DFT results

[r²SCAN] (110)-oriented BiFr3 surface (Fm-3m, cubic), film thickness 13.3 Å (remark: doubtful: the gap is so narrow that the bands may be crossed or inverted): theoretical band gap = 0.1 eV
[HSE06+D3(BJ)] Ti2HfTe6 (P-31m, trigonal): theoretical band gap = 0.0 eV
[optB86b-vdW] (001)-oriented Al2Cr surface (I4_1/amd, tetragonal), film thickness 17.3 Å: theoretical band gap = 0.0 eV
[HSE06] (11-20)-oriented Al2Cu3Ag surface (P3m1, trigonal), film thickness 5.5 Å: theoretical band gap = 0.0 eV
[HSE06] (010)-oriented monoclinic Cu2SiS3 surface, film thickness 5.5 Å: theoretical band gap = 0.5 eV; vs measured: bulk Cu2SiS3 (Cc): band gap = 2.56 eV (powder)
[HSE06] ZnNi2ScY (Imm2, orthorhombic): theoretical band gap = 0.0 eV
[SG4] (11-20)-oriented Ru surface (R-3m, rhombohedral), film thickness 6.7 Å: theoretical band gap = 0.0 eV; vs measured: bulk Ru (phase not stated): band gap = 0 eV (a metal, no gap)
[HISS] (010)-oriented NiRu4 surface (Immm, orthorhombic), film thickness 7.4 Å: theoretical band gap = 0.0 eV
[HISS] YGeBi (Cmcm, orthorhombic): theoretical band gap = 0.0 eV
[HSE06] W5Ir4Ni (P4/mmm): theoretical band gap = 0.0 eV
[HSE06] (11-20)-oriented Mg2SrAs2 surface (P-3m1, trigonal), film thickness 13.2 Å: theoretical band gap = 1.9 eV
[PBEsol] TlCNS (Pbcm, orthorhombic): theoretical band gap = 1.5 eV